HSE predicts that aluminum-site gallium in ruthenium aluminum boride Ru$_{3}$Al$_{2}$B$_{2}$ (space group Cmmm, #65) (site fraction 1/10) has an electronic density of states near the Fermi level (within about 0.4 eV) of 0.235 states/eV per atom. HISS predicts that a (010) film of Pt5In (about 8 Å thick ({110} on the underlying cubic axes), with Pd for the outermost Pt) has a theoretical VBM–CBM gap of 0.0 eV. GGA-PBEsol predicts that intermetallic RuPt$_{5}$ (space group P4/mmm, #123) has an electronic density of states near the Fermi level (within about 0.2 eV) of 1.397 states/eV per atom. r²SCAN predicts that a neutral magnesium antisite on the indium site in intermetallic Mg$_{3}$Pd$_{4}$In$_{2}$ (space group P$\bar{3}$m1, #164) (calculated in a cell of 36 atoms) has an average outward breathing displacement of the defect's nearest neighbours of -0.018 Å and a largest displacement of a host atom of 0.089 Å. PBEsol+D3 predicts that As substituting for Se in LiHSe (space group Cc) (1 in 24) (remark: doubtful) has a theoretical maximum gap around the Fermi energy of 1.674 eV. r²SCAN gives As substituting for Ge in FeAl6Ge2 (space group P31m) (1 in 12) (remark: doubtful: the cells may differ in a second way, such as a distortion that only some of them made, so their differences needn't come from the stated change) an electronic density of states near the Fermi level (within about 0.4 eV) of 0.262 states/eV per atom. DFT-LDA predicts that a sheet of SiSbTe3 (space group R-3) (1 layer) has an E$_{vac}$ − E$_{VBM}$ of 5.2 eV. r²SCAN predicts that a (001)-oriented surface of MgSi$_{2}$O$_{5}$ (space group Cmcm, #63) (d$_{slab}$ = 19.2 Å) has a surface energy σ of 0.9 J/m^2. HSE predicts that a (010)-oriented surface of lithium manganese fluoride LiMnF$_{4}$ (space group P2$_{1}$/c, #14) (d$_{slab}$ = 4.6 Å) has an average nearest-neighbor distance of 1.830 Å, a slab thickness d between the centres of the outermost atoms of 4.201 Å and a shortest interatomic distance d$_{min}$ of 1.808 Å. r²SCAN predicts that a neutral Au-on-Ti antisite in TiAu4Zn3 (space group P4/mmm) (32-atom cell) has an electronic density of states near the Fermi level (within about 0.4 eV) of 0.439 states/eV per atom. rev-vdW-DF2 gives a neutral Si vacancy (site 5 of 5) in Sn3Si5 (space group Pm) (32-atom cell, Sn-rich) (remark: doubtful: it includes the strain energy of another functional's geometry) a formation enthalpy of 2.2 eV. r2SCAN+D3(BJ) gives ordered Sb$_{2}$SSe$_{0.5}$Te$_{1.5}$ (space group Cm, #8) a volume per atom of 29 A^3/atom. GGA-PBEsol predicts that a neutral N interstitial in CrMoCN (space group P-3m1) (32-atom cell, from the pure elements) has a formation enthalpy of 3.7 eV. OFR2 predicts that a neutral vacancy on the phosphorus sublattice (next to 2 Mo, 1 Nb and 3 Ta) in tantalum niobium molybdenum phosphide TaNbMoP$_{3}$ (space group Cm, #8) (36-atom supercell, referenced to the pure elements) (remark: doubtful: it includes the strain energy of another functional's geometry) has a formation enthalpy of 4.2 eV. HSE06+D3(BJ) predicts that Se substituting for Te (next to 3 Ta) in Hf2TaS4Te2 (space group P3m1) (1 in 8) has a substitution energy E$_{sub}$ of -0.6 eV. DD-r2SCANH predicts that Ga2Te5 (space group I4/m) has a theoretical VBM–CBM gap of 1.6 eV. When Ga2Te5 (I4/m) is measured, the smallest direct gap is 1.36 eV (film, optical absorption corrected for scattering). r²SCAN predicts that carbon-site nitrogen in Ge$_{2}$C (space group I$\bar{4}$m2, #119) (x_N = 25%) has a unit-cell parameter a of 3.518 Å, a c lattice constant of 14.80 Å, a mean dopant–neighbour distance over the 4 closest atoms of 2.083 Å and a change in average atomic volume of 1.157 %. GGA-PBEsol gives NiGa5 (space group I4/mcm) (remark: doubtful) an electronic density of states near the Fermi level (within about 0.4 eV) of 0.258 states/eV per atom. rVV10 gives a neutral tellurium antisite on the sulfur site (site 3 of 3) in ordered PdTe$_{1.25}$S$_{0.75}$ (space group P3m1, #156) (calculated in a cell of 36 atoms) an electronic density of states near the Fermi level (within about 0.4 eV) of 0.500 states/eV per atom. DFT-LDA gives a sheet of TiTe2 (space group R-3m) (2 layers) an electronic density of states near the Fermi level (within about 0.2 eV) of 0.477 states/eV per atom. WC predicts that Al2Se2Te (space group I41md) (remark: doubtful) has an electron band mass of 0.41 m_0. MACE-MPA-0 (machine-learned potential) predicts that a (10$\bar{1}$0)-oriented surface of iron boride FeB$_{2}$ (space group P6$_{3}$/mmc, #194) (d$_{slab}$ = 9.6 Å) has a surface energy σ of 2.2 J/m^2. r²SCAN predicts that gold-site copper (next to 11 Au and 1 Ir) in intermetallic IrAu$_{8}$ (space group I4/mmm, #139) (x_Cu = 12.5%) has an electronic density of states near the Fermi level (within about 0.4 eV) of 0.507 states/eV per atom. AM05 predicts that P substituting for O (next to 2 Ca and 3 In) in CaIn2O4 (space group Cmcm) (1 in 16) (remark: doubtful: it includes the strain energy of another functional's geometry) has a substitution energy E$_{sub}$ of 5.9 eV.